Computed values

According to optB88-vdW, InN in F-43m (+0.8% biaxial strain in the (001) plane) has a volume of 16.1 Å³ per atom. In experiments on unstrained InN (P63mc), the volume is 15.39 Å³/atom (diffraction).
At the PBEsol level, KAlSbH in R3m shows a volume of 25.5 Å³ per atom.
According to PBEsol, MgZrZn2 in P4/mmm has a volume of 17.3 Å³ per atom.
According to mBEEF, VNbCN in I4_1md has a volume of 9.9 Å³ per atom.
According to PBEsol, KCa2Cd2As3 in R-3m has a volume of 28.6 Å³ per atom.
According to PBEsol, ScRhPtAu in Pmmm has a volume of 15.6 Å³ per atom.
At the r²SCAN level, MgVO3 in Cmcm shows a volume of 13.9 Å³ per atom. As measured, MgVO3 (Cmmm) has a volume of 13.88 Å³/atom (diffraction).
At the r²SCAN level, Ge3Si in P3m1 (-1% biaxial strain in the (0001) plane) shows a volume of 21.6 Å³ per atom.